Simulation summary

Formula; Space group; Case; lab value; Theory; Remark; Result
InVSe4; P21/c; spins ferromagnetic; -; PBEsol; -; enthalpy of formation -0.44 eV per atom
lacunar spinel V4GaS8; #216; -; saturation moment per atom = 0.062 μB; r²SCAN; -; net magnetic moment μ 0.38 μB per atom
mercury thiogallate (HgGa2S4); #5; -; HgGa2S4 (I-4): band gap = 2.84 eV (300 K, same data interpreted as direct gap, unpolarized, optical measurements); HSE06; -; theoretical band gap E_g 2.77 eV
sidorenkite (Na3MnCPO7); -; ε_[010] = +1.6%, uniaxial; -; mBJ; -; theoretical band gap E_g 4.95 eV
ZrNi4As2; #136; under biaxial strain of -2% in the (001) plane; -; PBEsol; -; strain along the (001) plane normal 2.017 %
cuprite copper(I) oxide; -; +1.5% shear, axes [001] and [110]; unstrained Cu2O (cuprite, Pn-3m): highest zone-centre phonon = 605 cm⁻¹ (single crystal, infrared reflectance with Kramers-Kronig transformation); PET-OMat-S (machine-learned potential); without LO-TO splitting; highest Γ-point phonon frequency 619 cm^-1
PtNi3GeSi3; #6; ε_[010] = -1.2%, uniaxial; -; MACE-MPA-0 (machine-learned potential); -; "E(ε) − E(0) 0.416 meV atom⁻¹; applied uniaxial stress (σ > 0 for tension) -0.832 GPa"
Li2FeRh2C2; #55; -; -; PBE; -; net magnetic moment μ 0.00 μB per atom
NaGaS2; #187; -; -; PBE+D3(BJ); -; average DOS within approximately ±0.2 eV of the Fermi level 0.609 states/eV per atom
SnMoS2Se2; -; two-dimensional crystal; -; LDA; doubtful; average DOS within approximately ±0.2 eV of the Fermi level 0.413 states/eV per atom
NbAs; I41md; +1% biaxial strain in the (001) plane; unstrained NbAs (non-centrosymmetric body-centred tetragonal (NbAs type), I41md): highest zone-centre phonon = 268.2 cm⁻¹ (single crystal, 300 K, polarized micro-Raman); PBEsol; without LO-TO splitting; highest Γ-point phonon frequency 262 cm^-1
HfMoO5; Pmn21; at 2 GPa; -; PBEsol; -; "lattice parameter along the a axis 3.811 angstrom; length of lattice vector b 3.905 angstrom; cell length c 13.07 angstrom; density 6.051 g/cm³; mean nearest-neighbour distance 1.874 angstrom; shortest bond length from O to its first coordination sphere 1.728 angstrom"
Zn2As3I; #15; ε_[010] = -0.75%, uniaxial; -; HSE06@PBE; -; theoretical direct gap E_g,dir 1.916 eV
InGaSe2; -; sheet; -; PBEsol; without LO-TO splitting; highest Γ-point phonon frequency 267 cm^-1
Pd2Au; #63; under an applied pressure of 8 GPa; -; LDA; -; average DOS within approximately ±0.2 eV of the Fermi level 1.204 states/eV per atom
Be3CdS3Se; #160; -; -; PET-OMat-S (machine-learned potential); without LO-TO splitting; highest Γ-point phonon frequency 606 cm^-1
Cd3ZnSe4; P21; +0.5% uniaxial strain along [001]; -; r²SCAN; -; "hole eff. mass (directional harmonic avg.) 0.280 m0; E(ε) − E(0) 0.067 meV atom⁻¹; applied uniaxial stress (σ > 0 for tension) 0.245 GPa"
PbCaZrTiO6; #216; -; -; MACE-MPA-0 (machine-learned potential); -; lowest ω_opt(Γ) (< 0 if imaginary) -190.9 cm^-1
Rb2Ti3CrO9; C2/m; -; -; PBE+U; -; mean atomic volume 14.4 Å3/atom
SrPbZr2O6; #25; -; -; MACE-MPA-0 (machine-learned potential); without LO-TO splitting; highest Γ-point phonon frequency 719 cm^-1
Ta2AsP; #44; -; -; r²SCAN; -; enthalpy of formation -0.82 eV per atom
Ba2GaVO6; #225; -; -; PBE+U; -; lattice parameter along the a axis 7.982 angstrom
Au2AgSb; #187; -; -; PET-OMat-S (machine-learned potential); -; bulk modulus B_0 84 GPa
Mn2PCl; R-3m; -; -; PBEsol; not the ground state; "average DOS within approximately ±0.2 eV of the Fermi level 0.608 states/eV per atom; ⟨v_F⟩ 2.714 10⁵ m/s; DOS spin polarization near E_F -18.91 %; largest on-site spin moment 2.641 μB"
C15 TaV2; #227; uniaxially strained by +2% along [001], zero transverse strain; -; r²SCAN; -; lowest ω_opt(Γ) (< 0 if imaginary) 101.9 cm^-1
RuCoPtNi; #47; -; -; PET-OMat-S (machine-learned potential); -; lowest ω_opt(Γ) (< 0 if imaginary) 116.8 cm^-1
t-zirconium dioxide; -; under an applied pressure of 8 GPa; ZrO2 (tetragonal, P42/nmc) at ambient pressure: density = 6.1 g/cm³ (theoretical density); PBEsol; -; density 6.437 g/cm³
Sr2PbO4-type cadmium orthostannate; -; -; -; HSE06; -; theoretical direct gap E_g,dir 1.891 eV
Sn2GeC; #115; under biaxial strain of +1% in the (001) plane; -; revPBE; -; theoretical band gap E_g 0.00 eV
Si; Ia-3; at 1.5 GPa; Si (Ia-3) at ambient pressure: volume = 18.26 Å³/atom (diffraction); r²SCAN; -; mean atomic volume 18.0 Å3/atom
Bi2Se2Te; -; two-dimensional crystal; -; LDA; -; "lattice parameter along the a axis 4.169 angstrom; mean nearest-neighbour distance 2.910 angstrom; thickness d from the bottommost to the topmost atom 7.216 angstrom"
Li6CaCl8; Fm-3m; -; -; LDA; -; "density 2.339 g/cm³; mean nearest-neighbour distance 2.537 angstrom; lattice parameter along the a axis 10.12 angstrom; mean bond length between the Ca site and its 6 nearest neighbours 2.611 angstrom"